NiCuAl (110) surface in I4mm, no. 107, 6.2 Å slab
functional: r2SCAN
WF: 4.81 eV

CuCr$_{2}$Se$_{4}$ in I4$_{1}$/amd, no. 141, Ag substituting for Cu (AgCu), 1 in every 4 substituted
functional: PBE
remark: doubtful: it includes the strain energy of another functional's geometry
ΔE$_{sub}$: 0.38 eV

SnMgO$_{2}$ in Aem2, no. 39
functional: rVV10
calculated bandgap energy: 1.15 eV

YTaO$_{4}$ (yttrium tantalate) in I$\bar{4}$m2, no. 119, (100) surface plane, 4.0 Å slab
functional: HSE06@PBE
calculated bandgap energy: 6.02 eV
experimental value: bulk YTaO4 (phase not stated): optical gap = 5.1 eV (absorbance spectrum)

AlAg$_{3}$ in Pm$\bar{3}$m, no. 221
functional: MACE-MPA-0 (machine-learned potential)
alloy formation energy referenced to the Fm$\bar{3}$m phases of aluminum and silver: -47.97 meV atom⁻¹

Bi4S5Te in C2/m
functional: PBE+D3(BJ)
direction-averaged hole mass m$_{h}$ (harmonic mean): 0.340 m_e

LaAgO$_{2}$ (11$\bar{2}$0) surface in P6$_{3}$/mmc, no. 194, 5.8 Å slab
functional: PBE+D3(BJ)
conduction band minimum below the vacuum level: 1.47 eV

SnPbS$_{2}$ (110) surface in P4/mmm, no. 123, 11.8 Å slab
functional: HSE06
IP: 4.46 eV

Ga$_{2}$TeS$_{2}$ in P1, no. 1
functional: PBE
direction-averaged hole mass m$_{h}$ (harmonic mean): 0.946 m_e
polycrystalline shear modulus in the Voigt-Reuss-Hill approximation: 16.29 GPa
Young's modulus (Voigt–Reuss–Hill average): 40.67 GPa
ω$_{max}$(Γ) of the simulation cell: 366.9 1/cm
ΔE$_{mix}$ vs. Cc Ga$_{2}$S$_{3}$ and Cc Ga$_{2}$Te$_{3}$: 28.54 meV atom⁻¹
polycrystalline Poisson's ratio ν (Hill average): 0.248

GaS in R-3m
functional: PBEsol+D3(BJ)
remark: doubtful: it includes the strain energy of another functional's geometry
ΔE$_{f}$: -0.72 eV atom⁻¹
experimental value: GaS (P63/mmc): formation enthalpy = -50 kcal/mol (298 K)

chalcopyrite LiGaTe2 in I-42d
functional: PBEsol
remark: doubtful
mean atomic volume: 29.5 Å3/atom

HfMoO5 in Pm
functional: PBE
calculated bandgap energy: 0.75 eV

InGaSb$_{2}$ in P3m1, no. 156, neutral antisite Sb on the In sublattice (SbIn), periodic cell with 36 atoms
functional: HSE06
calculated HOMO-LUMO energy gap ΔE$_{HL}$: 0.000 eV
total spin magnetic moment of the cell: 0.015 Bohr magnetons
maximum site-projected spin moment: 0.002 Bohr magnetons

GeCrTe3 in R-3, sheet, 2 layers
functional: HSEsol
net magnetization: 0.60 μB per atom

CdCl$_{2}$ (cadmium chloride) in R$\bar{3}$m, no. 166, atomically thin sheet, 1 monolayer
functional: vdW-DF-cx
energy of cleavage: 0.29 J m-2

TiCrB$_{4}$ in P6/mmm, no. 191, Mg substituting for Ti (MgTi), 1 in every 4 substituted
functional: PBEsol
density of states within about 0.4 eV of the Fermi energy: 0.470 states/eV per atom
spin polarization near E$_{F}$: 41.21 %
total spin magnetic moment of the cell: 4.069 Bohr magnetons
maximum site-projected spin moment: 1.107 Bohr magnetons

BaSr$_{2}$Co$_{3}$O$_{6}$ in C2, no. 5
functional: PBE
remark: doubtful: it includes the strain energy of another functional's geometry
ΔE$_{f}$: -1.75 eV atom⁻¹

CoNi$_{3}$Al$_{4}$ in Fmmm, no. 69, Cd substituting for Al (CdAl) (site 1 of 3), 12.5% Cd doping
functional: PBE
density of states within about 0.4 eV of the Fermi energy: 0.540 states/eV per atom
spin polarization near E$_{F}$: -8.84 %
maximum site-projected spin moment: 0.561 Bohr magnetons

Pb$_{2}$SeTe in R$\bar{3}$m, no. 166, Li substituting for Pb (LiPb), 1 in every 14 substituted
functional: PBE
calculated largest gap near E$_{F}$: 0.744 eV
calculated HOMO-LUMO energy gap ΔE$_{HL}$: 0.000 eV
experimental value: undoped PbSe0.5Te0.5 (alloy, Fm-3m): band gap = 0.3 eV (300 K, optical gap)

InTaS$_{2}$Se$_{2}$ in Pm, no. 6, atomically thin sheet, layer count 3
functional: PBE+D3(BJ)
energy of cleavage: 0.40 J m-2

B19 MoIr (001) surface in Pmma, no. 51, 14.4 Å slab
functional: vdW-DF-cx
remark: doubtful: it includes the strain energy of another functional's geometry
specific surface energy: 3.15 J m-2

SnSiGe2 in R3m, (11-20) surface, 8.2 Å film, hydrogen-capped
functional: PBE
IP: 4.53 eV

W$_{2}$Mo (100) surface in C2/m, no. 12, 19.1 Å slab
functional: LDA
remark: doubtful: it includes the strain energy of another functional's geometry
specific surface energy: 4.02 J m-2

TaNbCN in R3m, no. 160, Zr substituting for Nb (ZrNb), 1 in every 7 substituted
functional: PBEsol
a-axis length: 3.135 Å
unit-cell edge length c: 15.40 Å
mean dopant-site bond length (CN = 6): 2.258 Å
atomic volume change ΔΩ/Ω$_{0}$: 0.784 %

CdHgSeTe in R3m, (11-20) surface, 8.9 Å film
functional: PBE+D3
conduction band minimum below the vacuum level: 4.41 eV

hexagonal cadmium selenide (10$\bar{1}$0) surface, 14.9 Å slab
functional: PBE
remark: doubtful: it includes the strain energy of another functional's geometry
specific surface energy: 0.24 J m-2

In$_{2}$AlGaSe$_{2}$Te$_{2}$ in Pm, no. 6, atomically thin sheet, 1 monolayer
functional: PBE+D3(BJ)
⟨d$_{NN}$⟩: 2.583 Å
out-of-plane distance between the outermost atoms: 5.279 Å
a-axis length: 4.021 Å
unit-cell edge length b: 6.981 Å

TiAlO3 in R-3
functional: PBE
a-axis length: 4.934 Å
unit-cell edge length c: 13.88 Å

BaSrHfZrO$_{6}$ in P2/m, no. 10
functional: SevenNet-l3i5 (machine-learned potential)
remark: doubtful: the cell and its end members may not have kept one structure
ΔE$_{mix}$ vs. Cmmm BaSrZr$_{2}$O$_{6}$ and Cmmm BaSrHf$_{2}$O$_{6}$: 0.869 meV atom⁻¹

LaTaO$_{4}$ (lanthanum tantalate) in P2/c, no. 13, (010) surface plane, 11.3 Å slab
functional: r2SCAN
IP: 7.03 eV

Zn2SnGeN4 in Pc
functional: PET-OMat-S (machine-learned potential)
mean atomic volume: 12.8 Å3/atom

RhCu in P-6m2, (11-20) surface, 8.0 Å film
functional: PBE
⟨d$_{NN}$⟩: 2.531 Å
z$_{max}$ − z$_{min}$ of the slab's atomic positions: 6.541 Å
smallest interatomic separation: 2.495 Å